Calculated properties

Within DFT-r2SCAN, Sc₁₀Ti₁₃N₂₇ [#12] is found to have a volume of 10.9 Å³ per atom.

Within DFT-r2SCAN, CuNiF₈ [#15] is found to have a density of 4.07 g/cm³, an energy above the convex hull of competing phases of 76 meV/atom and a cohesive energy of 2.94 eV atom⁻¹.

WGa [#12] was studied in DFT-r2SCAN, where its computed energy gap equals 0.00 eV.

Ba₂LaAg₂ [#123] was studied in DFT-r2SCAN, where its volume equals 39.4 Å³ per atom.

Within DFT-r2SCAN, InTiWN₂ [#156] (spin-restricted) is found to have an E_form of -0.84 eV atom⁻¹.

CrRuTcO₆ [#146] was studied in r2SCAN+U, where its volume equals 11.1 Å³ per atom.

Within DFT-PBEsol, VCoAu [#129] is found to have a volume of 13.3 Å³ per atom.

Ca₂NiCoN₂ [#136] (double counting: fixed, bands: pbesol, kelvin: 600) was studied in PBEsol+DMFT at 600 K with a fixed double counting, paramagnetic, where its band gap of the paramagnetic state from DMFT equals 0.0 eV, its largest dynamically screened local magnetic moment along a single axis in the paramagnetic phase (DMFT) equals 1.55 μB and its largest instantaneous local magnetic moment along one axis from DMFT equals 1.84 μB.

Within r2SCAN+U, Ba2BiCoO5 [I4/mmm] is found to have an E_form of -2.05 eV atom⁻¹.

Within DFT-r2SCAN, BaO [#186] is found to have a shear modulus of 9 GPa and an E of 26 GPa. In experiments on BaO (rock salt, Fm-3m), the shear modulus is 35.55 GPa (single crystal, 298 K, Hill average from single-crystal constants, ultrasonic pulse).

Bi₃HfIr₄O₁₄ [#166] was studied in DFT-r2SCAN, where its bulk modulus K equals 219 GPa.

Within r2SCAN+U, Ge₃MoO₆ [#149] is found to have a maximum atomic magnetic moment μ_max of 1.67 μB, a magnetization of 0.00 T and a ferromagnetic stabilization energy relative to the lowest competing magnetic order of -418 meV per magnetic atom.

Within AFQMC on cohesion (against r2SCAN+rVV10), BaAgAs [P63/mmc] is found to have an auxiliary-field quantum Monte Carlo correction to the cohesive energy of -0.36 eV atom⁻¹.

Ca2Pd2Te [R-3m] was studied in DFT-r2SCAN, where its E_form equals -1.03 eV atom⁻¹.

Mn₃Au [#194] was studied in DFT-r2SCAN, where its volume equals 15.6 Å³ per atom.

Sr₃TaO₅ [#127] was studied in DFT-r2SCAN, where its volume equals 15.4 Å³ per atom.

Within DFT-r2SCAN, CaMg3Nb5 [P4/nmm] is found to have a density of 4.97 g/cm³, an energy above the convex hull of competing phases of 52 meV/atom, a cohesive energy of 4.37 eV atom⁻¹ and a Fermi-level density of states of 0.98 per eV per atom.

MgPtMoO₆ [#182] was studied in DFT-r2SCAN, where its net spin moment equals 0.00 μB per atom.

Within DFT-r2SCAN, the Co₁₅Ni₂Pd (11-21) surface [#189] is found to have an E_surf of 2.37 J/m^2.

Within DFT-r2SCAN, Mn3Zn [P4/nmm] is found to have a maximum atomic magnetic moment μ_max of 3.82 μB, a magnetization of 0.00 T, an absolute value of the spin polarization at EF of 0.00 % and a ferromagnetic stabilization energy relative to the lowest competing magnetic order of -160 meV per magnetic atom.

Ba2Mn3Sb2O2 [I4/mmm] was studied in DFT-r2SCAN, where its maximum atomic magnetic moment μ_max equals 4.11 μB, its magnetization equals 0.00 T, its absolute value of the spin polarization at EF equals 0.00 % and its ferromagnetic stabilization energy relative to the lowest competing magnetic order equals -238 meV per magnetic atom. In the lab, it shows an ordered moment of 3.62 μB (for Mn, the larger of the two Mn sites' moments, at 6 K, by neutron diffraction, on a single crystal).

Within r2SCAN+rVV10, Ag₄WTe₄ [#164] is found to have a maximum atomic magnetic moment μ_max of 1.92 μB, a magnetization of 0.00 T, an absolute value of the spin polarization at EF of 0.00 % and a ferromagnetic stabilization energy relative to the lowest competing magnetic order of -7 meV per magnetic atom.

Within DFT-r2SCAN, LaNiMn2N3 [P212121] is found to have a volume of 13.1 Å³ per atom.

Ac₂NiHfSbAsF₄ [#156] was studied in DFT-HSE06, where its computed energy gap equals 0.58 eV.